Calculated properties

Q: What does r²SCAN give for X1 phase Y2SiO5?
A: The most intense Raman peak is 83 cm⁻¹, the area percentage of the strongest Raman peak is 11, the Raman efficiency of the strongest peak is 24 ×10⁻⁹ per cm per sr, the total Raman scattering efficiency is 230 ×10⁻⁹ per cm per sr and the orientationally averaged clamped-ion permittivity is 3.51.
As measured, Y2SiO5 (C2/c) has an electronic permittivity of 3.12 (middle principal value, infrared generalized ellipsometry).

Task: estimate the r²SCAN+U result for Sr2Mn(BO3)2 (C2/m) (evaluated at temperature T = 300 K).
Answer: third-order anharmonic force in classically sampled thermal configurations as a percent of the harmonic force 14, percent of heat-carrying phonon scattering due to four-phonon processes 9 and coherence contribution to lattice thermal conductivity in percent 11